According to r2SCAN, NbTi2Si2 (P4/mbm) (+3% uniaxial deformation along [110], cell otherwise fixed) has a calculated band gap of 0.00 eV. According to HSE06, LaSe2 (Immm) (+1.5% biaxial strain in the (010) plane) has a calculated band gap of 1.85 eV. As measured, LaSe2 (P21/c) has a band gap of 1.06 eV (film, optical transmission). According to DD-r2SCANH, AlWO4 (C2/m) (-2% biaxial strain parallel to (001)) (remark: doubtful: the step to a band edge, which was taken from another method's bands, may not hold here) has a calculated band gap of 2.87 eV. At the HSE06 level, AgSb2Sn (P4mm) shows a calculated band gap of 0.00 eV. At the rVV10 level, NbS2F2 (P-1) (under 4 GPa pressure) shows a calculated band gap of 1.44 eV. According to HSE06, Y3PSe2 (P-3m1) has a calculated band gap of 0.00 eV. According to GW (G0W0@HSE06), Al3InAsSb3 (Cm) (under 2 GPa pressure) has a calculated band gap of 1.34 eV. At the DD-RSH-CAM level, V2InLuO8 (I-4) shows a calculated band gap of 4.57 eV. According to HISS+SOC, Th2N2Se (P-3m1) (+1% strain applied along the [1-100] axis) has a calculated band gap of 2.75 eV. At the HSE06 level, AlCsC2S5O (P1) shows a calculated band gap of 1.85 eV. According to OFR2, SnNiPdTi (F-43m) has a calculated band gap of 0.00 eV. According to LDA, Zr3CN2 (P-3m1) has a calculated band gap of 0.00 eV. According to HSE03, Al5N2As3 (R3m) (at 3 GPa) has a calculated band gap of 0.00 eV. At the HSE06 level, AlSiTe (R-3m) shows a calculated band gap of 1.49 eV. At the HSE06 level, Au2CuY (I4/mmm) (cell parameters taken from YPtAu2) shows a calculated band gap of 0.00 eV. At the r2SCAN+rVV10 level, Ta4Ni2S7O5 (Amm2) shows a calculated band gap of 0.00 eV. According to r2SCAN, HfIr2Cu (I4/mmm) (on the lattice of TaIr2Cu) has a calculated band gap of 0.00 eV. According to HISS+SOC, Cd4Zn2Se5Te (P3m1) has a calculated band gap of 0.78 eV. At the PBEsol level, Ag2Sb2Se3S3 (Cm) shows a calculated band gap of 0.00 eV. At the LDA level, ordered Al0.25Ga0.75O (C2) shows a calculated band gap of 2.18 eV. At the GW (G0W0@HSE06) level, beta-GaS (P63/mmc) shows a calculated band gap of 2.96 eV. Measurements on it find a band gap of 2.5 eV. At the BEEF-vdW level, VMo2 (I4/mmm) shows a calculated band gap of 0.00 eV. According to HSEsol, Sn2PdTi6 (P-62m) has a calculated band gap of 0.00 eV. According to HSE06, Au2Ba2AsP (Amm2) has a calculated band gap of 0.00 eV.